Simulation summary

With PBE+D3(BJ), we obtain for 1T-titanium diselenide (-0.5% equibiaxial strain in (0001)) a cell parameter a of 3.464 Å, a unit-cell edge length c of 5.873 Å, a density of 5.599 g cm⁻³, a mean distance to the closest neighbouring atom of 2.538 Å, a distance from titanium to the closest atom in its first coordination shell of 2.538 Å and a maximum first-shell Ti–neighbour separation r_max of 2.538 Å. Experiment gives unstrained TiSe2 (CdI2 type, P-3m1) a = 3.535 Å. Experiment gives unstrained TiSe2 (hexagonal, P-3m1) a density of 5.26 g/cm³. With DFT-PBE, we obtain for MgZnW2O8 (space group P2) (+3% biaxial (001) strain at constant perpendicular cell length) a minimum optical phonon frequency ω_min at the Γ point (imaginary modes negative) of 66.41 cm-1, an average electronic part of the relative permittivity of 4.653 and a n_avg (long-wavelength limit, mean over directions) of 2.157. Calculations on BaNi2As2O8 (space group R-3) (cell parameters taken from BaNi2P2O8) with PW91 yield a hole conductivity effective mass (directional harmonic mean) of 5.643 m₀ and a max. atomic spin moment m_s of 1.517 μB. When unstrained BaNi2As2O8 (R-3) is measured, the ordered moment is 2 μB (for Ni, 4.2 K, neutron diffraction). Calculations on Ta2N2PI (space group Pc) with SevenNet-0 (machine-learned potential) (remark: doubtful: it includes the strain energy of another functional's geometry) yield a ΔE_f of -0.63 eV per atom. With DFT-PBE, we obtain for NaLiSc2Se4 (space group P4/mmm) a mean atomic volume of 21.2 Å3/atom. Calculations on α-quartz silicon dioxide (space group P3221) (+0.8% equibiaxial strain in (0001)) with DFT (LDA) yield a relative change in the (0001) interplanar spacing of -0.177 %. With DFT-PBEsol, we obtain for Li2NiAlO4 (space group C2/m) (+1.5% equibiaxial strain in (001)) a cell parameter a of 9.760 Å, a lattice parameter b of 2.883 Å, a unit-cell edge length c of 4.820 Å, a density of 4.080 g cm⁻³, a mean distance to the closest neighbouring atom of 1.925 Å and a distance from aluminum to the closest atom in its first coordination shell of 1.877 Å. With DFT (LDA), we obtain for Y2Te2S (space group R-3m) (cell parameters taken from Bi2Te2S) (remark: without LO-TO splitting) a highest phonon wavenumber at q = 0 (without LO–TO splitting) of 223 cm-1.